DFT results

WMoRh6 in No. 187 by WC => density of states within about 0.2 eV of the Fermi level 0.791 states/eV per atom
ZrNb2C2 in Immm by HSE06 (remark: without LO-TO splitting) => highest zone-center phonon frequency 637 cm-1
Co3Ga2B2 in No. 65 by PBEsol+DMFT => largest lasting moment of a d shell in the paramagnet 0.239 μB, largest instantaneous moment of a d shell 1.392 μB, mass enhancement of the quasiparticles 1.373
GaAl2Bi3 in No. 31 by r2SCAN => density 6.441 g/cm³, mean distance to the nearest neighbour 2.753 Å, lattice constant a 4.512 Å, lattice constant b 13.54 Å, lattice constant c 6.334 Å, mean distance from the Bi site to its 4 nearest neighbours 2.757 Å
CoBiTe in Pmn21 by PET-OMat-S (machine-learned potential) => lowest optical phonon at the zone centre (negative if imaginary) 77.54 cm⁻¹
V5Al in P4/mmm by HSE06 (remark: doubtful: it includes the strain energy of another functional's geometry) => formation energy -0.16 eV/atom
lithium aluminum disulfide (LiAlS2) in No. 194 by r2SCAN+D4 => lowest optical phonon at the zone centre (negative if imaginary) -162.3 cm⁻¹, mean electronic relative permittivity 4.551, long-wavelength refractive index (mean over directions) 2.133, birefringence (extraordinary less ordinary index) -0.276
Ti2PtNiGe2 in No. 160 by CAM-B3LYP (remark: without LO-TO splitting) => highest zone-center phonon frequency 317 cm-1
Nb2Pd in Fmmm, +1% biaxial strain in the (100) plane by rev-vdW-DF2 => volume 16.9 Å³/atom
zinc-blende ZnS in No. 216, +0.5% biaxial strain in the (111) plane by LDA => volume 19.1 Å³/atom; vs experiment: unstrained ZnS (F-43m): volume = 19.78 Å³/atom (diffraction)
ScLiZnAl in F-43m by PET-OMAD-S (machine-learned potential) => lowest optical phonon at the zone centre (negative if imaginary) 194.6 cm⁻¹
Sr3TiSn2O9 in No. 164 by r2SCAN+D3(BJ)-ATM => mean electronic relative permittivity 4.269, long-wavelength refractive index (mean over directions) 2.066, birefringence (extraordinary less ordinary index) -0.011
ThOHCl in No. 166 by r2SCAN+D4 => mean electron effective mass 3.38 m_e
Mg3CdTeS3 in No. 160 by PBEsol => longitudinal speed of sound in a polycrystal 4.663 km/s, transverse speed of sound in a polycrystal 2.178 km/s, elastic Debye temperature 248.3 K
HfTaPtSe6 in No. 156 by r2SCAN+rVV10 => density of states within about 0.2 eV of the Fermi level 0.277 states/eV per atom
MgHg4SeTe4 in Imm2, at 1 GPa by r2SCAN (remark: without LO-TO splitting) => highest zone-center phonon frequency 274 cm-1
InGaAlAs3 in No. 44 by r2SCAN => density 4.910 g/cm³, mean distance to the nearest neighbour 2.493 Å, lattice constant a 4.105 Å, lattice constant b 4.112 Å, lattice constant c 17.48 Å, mean distance from the As site to its 4 nearest neighbours 2.520 Å
cuprous aluminum chloride (CuAlCl4) in No. 82 by PET-MAD-S 1.6 (machine-learned potential) (remark: without LO-TO splitting) => highest zone-center phonon frequency 471 cm-1
2H-zinc monoselenide, -4.5% biaxial strain in the (10-10) plane, other dimensions held by Stillinger-Weber (force field) => energy relative to the unstrained cell 50.38 meV/atom, mean in-plane stress, positive in tension -9.900 GPa
ZrTi2RuN4 in No. 160 by r2SCAN => calculated band gap 0.00 eV
Ba2TlTaO6 in Fm-3m, -0.8% uniaxial strain along [001] by r2SCAN => calculated band gap 2.94 eV
YNi4In in F-43m by r2SCAN => calculated band gap 0.00 eV
Mg3Zn2Sn in No. 123 by SOGGA => lowest optical phonon at the zone centre (negative if imaginary) 53.21 cm⁻¹
Ru2Al2Ge in No. 164, on the lattice of Co2Al2Ge by HSE06 => calculated band gap 0.00 eV